First-principles data

| Crystal | Space group | Case | experiment | Functional | Remark | Result |
|---|---|---|---|---|---|---|
| monoclinic Ag2Sn5 | C2/m | - | - | OFR2 | doubtful: it includes the strain energy of another functional's geometry | formation energy 0.13 eV per atom |
| tetragonal Co2CuAl3 | P4/mmm | +1.5% (100) biaxial strain | - | BEEF-vdW | - | volume 12.4 Å³ per atom |
| rhombohedral RbLi2YCl6 | R-3 | - | - | HSE06 | doubtful | hole mass (harmonic mean over directions) 1.434 m_e |
| tetragonal Rb3MnO4 | I-42m | - | - | DD-RSH-CAM | - | net magnetic moment 0.25 μB per atom |
| tetragonal Ba2AgLiTe2F2 | P-4m2 | - | - | SevenNet-l3i5 (machine-learned potential) | - | volume 25.6 Å³ per atom |
| triclinic ordered CsAl0.5In0.5C2O6 | P-1 | - | - | HSE06 | - | computed smallest direct gap 5.733 eV |
| triclinic ordered Ta1.5Nb0.5O5 | P1 | - | - | GW (G₀W₀@PBEsol) | - | computed smallest direct gap 4.584 eV |
| orthorhombic LaIrGaSi | Cmcm | - | - | r2SCAN | - | density of states within about 0.2 eV of the Fermi level 0.612 states/eV per atom; shear modulus (Hill average) 35.75 GPa; Young's modulus (Hill average) 97.06 GPa; Poisson's ratio (Hill average) 0.357; longitudinal speed of sound in a polycrystal 4.281 km/s; transverse speed of sound in a polycrystal 2.017 km/s |
| monoclinic BiSeBr | P2_1/m | - | BiSeBr (Pnma): smallest direct gap 1.54 eV (film, room-temperature photoluminescence peak) | PBE0 | - | computed smallest direct gap 2.978 eV; median energy of the optical transitions 5.520 eV |
| monoclinic CoNi4Cu3 | P2/m | -1% (001) biaxial strain | - | WC | - | density of states within about 0.2 eV of the Fermi level 1.111 states/eV per atom; spin polarisation near the Fermi level -60.74 %; largest spin moment on one atom 1.706 μB |
| monoclinic ordered Mg0.5Zn0.5Te0.125S0.125Se0.75 | Cm | - | - | PBEsol | - | lattice constant a 27.01 Å; lattice constant b 4.101 Å; lattice constant c 7.087 Å; density 4.212 g/cm³; mean distance to the nearest neighbour 2.469 Å; β of the conventional cell 94.81 ° |
| tetragonal Hf5Ag3 | P4/mmm | - | - | PBEsol | - | volume 19.6 Å³ per atom |
| cubic ordered Hf0.5Zr0.5Fe2 | F-43m | under uniaxial strain of +2% in the [001] direction, other dimensions fixed | - | r²SCAN+rVV10 | - | net magnetic moment 1.21 μB per atom |
| rhombohedral BiVF6 | R-3 | - | - | PBEsol+SOC | - | density of states within about 0.2 eV of the Fermi level 0.911 states/eV per atom; largest spin moment on one atom 1.824 μB; largest orbital moment on one atom, in size 0.114 μB |
| AlSiO3 | P-31m | +0.5% biaxial strain in the (0001) plane | - | PBEsol | - | hole mass (harmonic mean over directions) 0.818 m_e; energy relative to the unstrained cell 0.588 meV/atom; mean in-plane stress, positive in tension 2.016 GPa |
| monoclinic Sc4Te3S4 | C2/m | - | - | r2SCAN | - | mean electron effective mass 0.30 electron masses |